First-principles data

PbZnSe2 (space group I-42d) / PBEsol (remark: doubtful: the cell is unstable against strain in DFT) / second-order elastic constant C11 106.1 GPa / second-order elastic constant C12 60.39 GPa / second-order elastic constant C13 35.20 GPa / second-order elastic constant C33 25.39 GPa / second-order elastic constant C44 8.05 GPa
AuTi3 (space group #139), constrained to the Ti3Cu lattice / rev-vdW-DF2 (remark: doubtful) / mean Fermi speed 1.942 10⁵ m/s
3R-CuLaO2, -1.2% equibiaxial strain in (0001) / HSE06 / volume per atom 17.8 Å³ per atom; vs experiment: unstrained CuLaO2 (R-3m): volume 18.10 Å³/atom (diffraction)
PbSi3Ge4 (space group #6) / PBEsol / ΔEf 0.14 eV/atom
Si5C (space group #119), +0.75% equibiaxial strain in (001) / PET-OMAD-S (machine-learned potential) / volume per atom 16.5 Å³ per atom
CuCa2O3 (space group #71) / PBEsol+DMFT / calculated VBM–CBM gap 1.14 eV; vs experiment: band gap 1.7 eV (electron spectroscopy)
pyrochlore Sn2Lu2O7 / r²SCAN+D3(BJ)-ATM / volume per atom 12.3 Å³ per atom
TaNbMo6 (space group P4/mmm), +2% biaxial strain in the (100) plane / HSE06 / volume per atom 16.2 Å³ per atom
KBa2BiO (space group P4/mmm) / HSE06 / density ρ 5.704 g cm⁻³ / mean distance to the closest neighbouring atom 2.912 angstrom / unit-cell edge length a 5.424 angstrom / cell length c 5.332 angstrom / average distance from the Bi site to its 12 nearest neighbors 3.814 angstrom
Mn4S3Se (space group Cm) / PET-OMat-S (machine-learned potential) (remark: not the ground state) / minimum optical phonon frequency ω_min at the Γ point (imaginary modes negative) 58.84 cm^-1
Mo2N (space group Pnnm) / r²SCAN / density of states N(E) averaged over approximately EF ± 0.2 eV 0.610 states/eV per atom / direction-averaged Drude plasma frequency 5.500 eV / orientation-averaged ρλ product 8.360 10⁻¹⁶ Ω m²
CuCdOS (space group #129) / v2-sregTM / density of states N(E) averaged over approximately EF ± 0.2 eV 0.296 states/eV per atom
Al9Nb2Ti (space group #69), at 10 GPa / r²SCAN+SOC / density of states N(E) averaged over approximately EF ± 0.4 eV 0.254 states/eV per atom
AgRh2Ti3 (space group #123) / PBEsol / minimum optical phonon frequency ω_min at the Γ point (imaginary modes negative) 77.51 cm^-1
MoYN3 (space group #40), (010) in-plane biaxial strain of +1.5%, no out-of-plane cell relaxation / PBEsol / minimum optical phonon frequency ω_min at the Γ point (imaginary modes negative) 63.63 cm^-1
ZnCd5 (space group #187), constrained to the Mg5Zn lattice / HSE06 / calculated VBM–CBM gap 0.00 eV
IrBa2O4 (space group #139), uniaxially strained by -1.5% along [110] / optB88-vdW (remark: without LO-TO splitting) / top zone-centre optical mode 572 cm^-1
CoZr2 (space group #139), constrained to the Ti2Co lattice / WC / density of states N(E) averaged over approximately EF ± 0.2 eV 0.896 states/eV per atom / mean Fermi speed 3.593 10⁵ m/s
SiW (space group #129) / r²SCAN / volume per atom 14.0 Å³ per atom
Al3GaAsSb3 (space group #38) / PBE0 / volume per atom 27.6 Å³ per atom
Al3AgP2Te2 (space group #115) / PBEsol / ΔEf -0.38 eV/atom
Hf2GaP (space group P63/mmc) / AM05 / volume per atom 18.5 Å³ per atom
ZnMnIn2F6 (space group #225), +2% equibiaxial strain in (110) / PBEsol+DMFT / largest persistent d-electron local moment in the paramagnet 4.916 μ_B / largest equal-time local magnetic moment of any d shell 4.924 μ_B
AlCd2CuS4 (space group #82) / PBEsol / ΘD (elastic) 288.9 K